First-principles data

We ran PBEsol on MgCoO<sub>2</sub> (No. 26) (-0.75% biaxial strain in the (001) plane) and found that its mean atomic volume is 11.5 Å^3/atom.
When Al<sub>6</sub>P<sub>5</sub>N (No. 157) is calculated with PET-OMAD-S (machine-learned potential), the stiffness matrix element C44 is 33.00 GPa, the Poisson's ratio ν<sub>H</sub> in the Hill approximation is 0.303, the hardness (Vickers, empirical estimate) is 6.435 GPa, the aggregate compressional wave velocity V<sub>P</sub> is 7.769 km s⁻¹, the S-wave velocity of the polycrystalline material is 4.129 km s⁻¹ and the Debye temperature from elastic constants is 521.2 K.
When Ta<sub>2</sub>WRu<sub>9</sub> (No. 123) (-1% biaxial strain in the (001) plane) is calculated with PBEsol, the out-of-plane strain ε<sub>⊥</sub> for the (001) orientation is 0.984 %.
We ran PBE on W<sub>2</sub>MoCrN<sub>4</sub> (No. 156) (remark: doubtful) and found that its formation energy from the elements is -0.33 eV atom⁻¹.
We ran PBE on wurtzite GaN (No. 186) (on the lattice of AlN) and found that its lowest optical-branch frequency at the BZ center (negative for an imaginary mode) is 129.0 cm⁻¹, its mean electronic dielectric constant ε<sub>∞</sub> is 5.438, its direction-averaged n(0) is 2.332 and its birefringence Δn (n<sub>e</sub> − n<sub>o</sub>) is 0.021. When unstrained GaN (hexagonal, P63mc) is measured, the electronic permittivity is 5.35 (298 K). When unstrained GaN (wurtzite, P63mc) is measured, the refractive index is 2.35 (at 1000 nm).
When NiIr (No. 221) (at 1.5 GPa) is calculated with SevenNet-0 (machine-learned potential), the mean atomic volume is 12.5 Å^3/atom.
We ran PET-OMat-S (machine-learned potential) on ordered RuGe<sub>0.5</sub>Si<sub>0.5</sub> (No. 4) (-1.5% uniaxial strain along [010]) and found that its mean atomic volume is 13.9 Å^3/atom.
When CoWP (No. 62) (+3% biaxial strain in the (001) plane) is calculated with PBE, the longest center-to-vertex distance in the W coordination polyhedron is 3.179 Å and the out-of-plane strain ε<sub>⊥</sub> for the (001) orientation is -2.238 %.
We ran rev-vdW-DF2 on Ge<sub>2</sub>BiSbS<sub>5</sub> (No. 160) (-0.8% uniaxial strain along [0001]) and found that its ⟨ε<sub>⊥</sub>⟩ is 0.160 %.
When Al<sub>2</sub>O<sub>3</sub> (No. 160) (+0.75% biaxial strain in the (0001) plane) is calculated with revTPSS, the strain energy is 1.588 meV/atom and the mean in-plane stress (negative in compression) is 4.026 GPa.
We ran PBE on ZrTi<sub>2</sub>Co<sub>3</sub>P<sub>3</sub> (No. 46) and found that its largest local magnetic moment (spin contribution) is 0.000 μB.
We ran LDA on Sr2RuBiO6 (Fm-3m) (remark: not the ground state) and found that its largest local magnetic moment (spin contribution) is 1.817 μB.
We ran PBE on CaPbTi2O6 (P4mm) (at 10 GPa) and found that its mean atomic volume is 11.6 Å^3/atom.
We ran MACE-MPA-0 (machine-learned potential) on ZrP<sub>2</sub> (No. 62) (+1% uniaxial strain along [010]) and found that its mean atomic volume is 16.3 Å^3/atom. As measured, unstrained ZrP2 (Pnma) has a volume of 16.69 Å³/atom (diffraction).
When 2H-CuScO<sub>2</sub> is calculated with PET-OMAD-S (machine-learned potential), the lowest optical-branch frequency at the BZ center (negative for an imaginary mode) is 28.71 cm⁻¹.
When wurtzite AlN (No. 186) is calculated with PBE, the stiffness matrix element C33 is 352.3 GPa and the stiffness matrix element C44 is 111.5 GPa. Experimentally, it has a C33 of 389 GPa and a C44 of 118 GPa (hexagonal, single crystal, 298 K).
When CoCuSn<sub>2</sub> (No. 164) (-1.5% biaxial strain in the (11-20) plane) is calculated with PBEsol, the mean atomic volume is 17.0 Å^3/atom.
We ran PBE on ordered In<sub>0.5</sub>Al<sub>0.5</sub>Te (No. 166) and found that its DOS near E<sub>F</sub> (about ±0.2 eV) is 0.181 states/eV per atom and its Fermi velocity averaged over the Fermi surface is 6.860 10⁵ m/s.
When YAl3N4 (Pmmm) is calculated with PBE (remark: doubtful: it includes the strain energy of another functional's geometry), the formation energy from the elements is -1.04 eV atom⁻¹.
When Re<sub>3</sub>P (No. 121) is calculated with MACE-MPA-0 (machine-learned potential), the stiffness matrix element C44 is 99.70 GPa, the Poisson's ratio ν<sub>H</sub> in the Hill approximation is 0.377, the aggregate compressional wave velocity V<sub>P</sub> is 5.373 km s⁻¹, the S-wave velocity of the polycrystalline material is 2.386 km s⁻¹ and the Debye temperature from elastic constants is 332.7 K.
When AlBN<sub>2</sub> (No. 156) is calculated with GW (G0W0@PBE), the theoretical minimum direct band gap is 6.654 eV.
We ran PBE+U on LiPCrO<sub>4</sub> (No. 62) and found that its mean atomic volume is 11.1 Å^3/atom.
We ran HSE06@PBE on thortveitite-type Y<sub>2</sub>Si<sub>2</sub>O<sub>7</sub> (-0.75% biaxial strain in the (100) plane) and found that its theoretical band gap E<sub>g</sub> is 6.69 eV.
When ordered Sn<sub>0.125</sub>Si<sub>0.875</sub>C (No. 156) is calculated with GFN1-xTB (tight binding), the lowest optical-branch frequency at the BZ center (negative for an imaginary mode) is 67.95 cm⁻¹.